DFT results

MgZnCl<sub>4</sub> (No. 12), +1.6% biaxial strain parallel to (100), zero out-of-plane strain by r²SCAN+D4 (remark: doubtful) => hole mass (harmonic mean over directions) 1.904 m_e
AgIn2Sn2 (I4/mmm) by PBEsol => lattice constant a 3.244 Å, lattice constant c 22.79 Å, density 7.963 g/cm³, mean distance to the nearest neighbour 3.116 Å, shortest distance from In to its first shell of neighbours 3.244 Å, longest distance from In to its first shell of neighbours 3.387 Å
14H-carborundum (No. 156), pressure: 5 GPa by PBEsol => lattice constant a 3.057 Å, lattice constant c 34.98 Å, density 3.293 g/cm³, mean distance to the nearest neighbour 1.872 Å, shortest distance from C to its first shell of neighbours 1.871 Å, longest distance from C to its first shell of neighbours 1.879 Å [measured: SiC (4H, P63mc) at ambient pressure: density 3.16 g/cm³; SiC (P3m1) at ambient pressure: a = 3.08, c = 35.277 Å (diffraction)]
antifluorite Na2S (Fm-3m) by PBE => volume 23.5 Å³/atom [measured: volume 23.39 Å³/atom (diffraction)]